DFT results

Task: estimate the r2SCAN+rVV10 result for Mg5N2Te2 (P4/mmm).
Answer: computed smallest direct gap 1.46 eV

Task: estimate the HSE06 result for MgZrN<sub>2</sub> (I4<sub>1</sub>/amd, #141).
Answer: computed smallest direct gap 1.60 eV and computed band gap with SOC 1.57 eV

Task: estimate the HSE06 result for BaMgTe2 (I4/mcm).
Answer: computed smallest direct gap 1.97 eV

Task: estimate the HSE06 result for MgCO<sub>3</sub>·5H<sub>2</sub>O (P1, #1).
Answer: computed smallest direct gap 6.53 eV

Q: What does r2SCAN+U+rVV10 give for V<sub>2</sub>WO<sub>7</sub> (P2<sub>1</sub>/c, #14)?
A: The computed smallest direct gap is 0.81 eV.

Q: What does r2SCAN+U give for Cu<sub>3</sub>VO<sub>5</sub> (P2<sub>1</sub>/m, #11)?
A: The computed smallest direct gap is 0.54 eV.

Task: estimate the r2SCAN+U result for Cr2GeO5 (P-3m1).
Answer: computed smallest direct gap 2.65 eV

Task: estimate the HSE06 result for La<sub>2</sub>CuFeO<sub>6</sub> (P2<sub>1</sub>/c, #14).
Answer: computed smallest direct gap 1.91 eV, crystal density 6.96 g/cm³ and decomposition energy (negative if stable) 24 meV atom⁻¹

Task: estimate the HSEsol result for Li10ZnSn4Te5Se9 (R3).
Answer: computed smallest direct gap 1.04 eV, crystal density 4.19 g/cm³ and decomposition energy (negative if stable) 130 meV atom⁻¹

Q: What does r2SCAN give for Mg<sub>3</sub>NbO<sub>5</sub> (P1, #1)?
A: The computed smallest direct gap is 0.93 eV.

Q: What does HSE06 give for Cu(SCN)<sub>2</sub> (cupric thiocyanate) (P-1, #2)?
A: The computed smallest direct gap is 2.24 eV.
As measured, it has a band gap of 1.3 eV (triclinic chain structure, powder, diffuse reflectance).

Q: What does HSE06 give for PtI2Br2 (Cmmm)?
A: The computed smallest direct gap is 1.18 eV.

Task: estimate the HSE06 result for Be4O2(CON2) (Amm2).
Answer: computed smallest direct gap 5.60 eV

Task: estimate the HSE06 result for Mn5TeCl9 (P21/c).
Answer: computed smallest direct gap 1.00 eV

Task: estimate the r2SCAN+U result for rocksalt nickel monoxide.
Answer: computed smallest direct gap 3.24 eV
In experiments on NiO (R-3m), the band gap is 3.5 eV (4 K, optical reflectivity).

Q: What does HSE06 give for Na<sub>2</sub>SO<sub>4</sub> (anhydrous sodium sulfate) (Pnma, #62)?
A: The computed smallest direct gap is 7.22 eV.